Computed values

With HSE06@PBE, we obtain for the (010) surface plane of P4Sr3 (space group Fdd2, orthorhombic) (4.3 Å thick) a computed smallest direct gap of 2.031 eV.
With DFT (PBE), we obtain for Ni a density of states within about 0.4 eV of the Fermi level of 1.470 states/eV per atom, a spin polarisation near the Fermi level of -67.82 % and a largest spin moment on one atom of 0.697 μB. In the lab, it shows an ordered moment of 0.6 μB (fcc, for Ni, 0 K, neutron diffraction).
With TPSS, we obtain for LiNbO3-type MnO3Ti a largest spin moment on one atom of 4.187 μB. In experiments on MnO3Ti (R3c), the ordered moment is 3.9 μB (for Mn, 2 K, neutron diffraction).
Calculations on a neutral lithium self-interstitial in HT-CoLiO2 (28-atom simulation cell) with WC (remark: doubtful: the moment doesn't fit the electron count, so bands are partly filled on this k-mesh) yield a net spin moment of the cell of 0.826 μB and a largest spin moment on one atom of 0.142 μB.